We ran HSEsol on Ca$_{8}$HgGe$_{15}$O$_{40}$ in Cm and found that its calculated band gap is 2.9 eV.
Experimentally, As4S6 (amorphous) has a band gap of 2.4 eV. We ran r2SCAN+rVV10 on As$_{4}$S$_{6}$ in Fd$\bar{3}$m and found that its calculated band gap is 2.2 eV.
When LuHf2O5I in P21/c is calculated with r²SCAN, the calculated band gap is 3.5 eV.
We ran GW (G0W0@r2SCAN) on sinoite (Si$_{2}$ON$_{2}$) (start: r²SCAN) and found that its calculated band gap is 7.6 eV.
When La$_{8}$ZnGa$_{16}$O$_{35}$ in C2/m is calculated with HSE06, the calculated band gap is 1.2 eV.
When Co6Ge2B in Amm2 is calculated with r²SCAN, the calculated band gap is 0.0 eV.
When AgInF$_{6}$ in R$\bar{3}$ is calculated with HSE06, the calculated band gap is 2.9 eV.
We ran HSE06 on α-AgVO$_{3}$ and found that its calculated band gap is 3.1 eV.
When NH4Cu2Mg2Br7 in Pc is calculated with HSEsol, the calculated band gap is 3.5 eV.
We ran r2SCAN+rVV10 on MgTiN2 in R-3m and found that its calculated band gap is 0.6 eV.
We ran HSEsol on Mg$_{6}$PdHf$_{5}$Br$_{36}$ in P321 and found that its calculated band gap is 2.5 eV.
Experiment gives VO2 (C2/m) a band gap of 0.6 eV (give or take 0.1, in a phase that strain holds, at an unstated temperature, by infrared spectroscopy and ellipsometry, on a twinned crystal). When VO$_{2}$(B) in C2/m is calculated with HSE06, the calculated band gap is 0.8 eV.